Computed values

Formula & Symmetry & System & Theory & Remark & Result & experiment \\
\hline
Li6CSe & P-6m2 & - & DFT-PBEsol & - & enthalpy of formation -0.22 eV per atom & - \\
VPtNi & Imm2 & uniaxial [100] strain of -2% & DFT (LDA) & - & computed band-gap energy 0.00 eV & - \\
Cd4SSeTe2 & Pm & - & DFT-PBEsol & - & cell volume per atom 30.2 Å³/atom & - \\
CsHgBr3 & Pm-3m & uniaxial strain ∥ [111]: -3%, transverse dimensions constant & PET-MAD-S 1.6 (machine-learned potential) & - & energy relative to the unstrained structure 4.242 meV per atom; σ (uniaxial, tension positive) -1.342 GPa & - \\
Li2TiMoO6 & Pmm2 & - & CHGNet 0.3.0 (machine-learned potential) & doubtful: it relaxed to a cell whose proportions differ from the given one's by over 8% & lowest Γ-point phonon frequency excluding acoustic modes (imaginary reported as negative) 78.13 cm-1 & - \\
SnGe & P6_3/mmc & - & DFT-PBEsol & - & density of states within about 0.2 eV of the Fermi energy 0.523 states/eV per atom; mean Fermi velocity ⟨vF⟩ 10.80 10⁵ m/s; E − E(P3m1) 61.62 meV per atom & - \\
monoclinic hafnium(IV) oxide & - & - & DFT-HSE06 & - & computed band-gap energy 5.65 eV & band gap = 5.7 eV (monoclinic) \\
In4AlP3Sb2 & Cm & - & PET-OMat-S (machine-learned potential) & - & enthalpy of formation -0.19 eV per atom & - \\
InGaN2 & P3m1 & at 6 gigapascals & PBE0@PBE & - & computed min. direct gap 2.167 eV & In0.5Ga0.5N (alloy, wurtzite, P63mc): band gap = 1.75 eV (film, 295 K, optical absorption) \\
Zr4LiAlC2 & P-6m2 & - & DFT-PBE & - & computed band-gap energy 0.00 eV & - \\
TiSiP2O & Cc & - & DFT-PBEsol & - & cell volume per atom 18.2 Å³/atom & - \\
Pb2SbVO6 & P4/mmm & - & DFT-PBE & - & density of states at the Fermi level 0.251 states/eV per atom; near-EF spin polarization 82.19 %; maximum atom-resolved spin moment 1.476 μ_B & - \\
PtSiCSn & P3m1 & +1.5% equibiaxial strain in (0001), other strain components zero & DFT (LDA) & - & density of states within about 0.2 eV of the Fermi energy 0.337 states/eV per atom & - \\
TaW3S8 & P-6m2 & - & r2SCAN+D3(BJ) & - & density ρ 7.477 g cm⁻³; mean nearest-neighbor separation 2.420 Å; cell length a 3.207 Å; length of lattice vector c 24.65 Å; average distance from the W site to its 6 nearest neighbors 2.413 Å & - \\
SmCe & P4/mmm & - & DFT-PBEsol & - & cell volume per atom 27.1 Å³/atom & - \\
HgZnSiSe4 & I-4 & - & DFT-PBE & - & bulk modulus K 31 GPa & - \\
wurtzite boron monophosphide & P6_3mc & under biaxial strain of -0.5% in the (0001) plane & PBE0 & - & computed min. direct gap 4.426 eV & BP (F-43m): smallest direct gap = 4.25 eV (film, photo- and electroreflectance) \\
Cu5NiSn2 & Pmm2 & uniaxial [010] strain of -0.8% & DFT-PBE & - & cell length a 4.342 Å; unit-cell parameter b 5.368 Å; length of lattice vector c 4.883 Å; density ρ 8.956 g cm⁻³; mean nearest-neighbor separation 2.624 Å; d_min(Sn–first shell) 2.676 Å & - \\
InGaPAs & Pmm2 & uniaxial [010] strain of +2.4% & DFT-PBE & - & energy relative to the unstrained structure 3.745 meV per atom; σ (uniaxial, tension positive) 2.028 GPa & - \\
1T-tungsten(IV) selenide & - & - & rev-vdW-DF2 & - & density ρ 9.210 g cm⁻³; mean nearest-neighbor separation 2.563 Å; cell length a 3.292 Å; length of lattice vector c 6.565 Å; minimum distance from W to any other atom 2.563 Å & WSe2 (hexagonal, P63/mmc): density = 9.2 g/cm³ (298 K) \\
BiSbI6 & R3 & - & PBE+D3(BJ) & - & cell volume per atom 41.3 Å³/atom & - \\
tetragonal tungsten silicide & I4/mmm & - & AM05 & without LO-TO splitting & highest Γ-point phonon frequency 457 cm-1 & WSi2 (I4/mmm): highest zone-centre phonon = 450 cm⁻¹ (film, Raman scattering) \\
cadmium(II) telluride & P6_3/mmc & at 1 gigapascals & WC & - & density of states within about 0.2 eV of the Fermi energy 0.217 states/eV per atom; mean Fermi velocity ⟨vF⟩ 4.969 10⁵ m/s & - \\
germanium(IV) selenide & P4_2/mnm & - & LAK & - & density of states within about 0.2 eV of the Fermi energy 0.289 states/eV per atom & - \\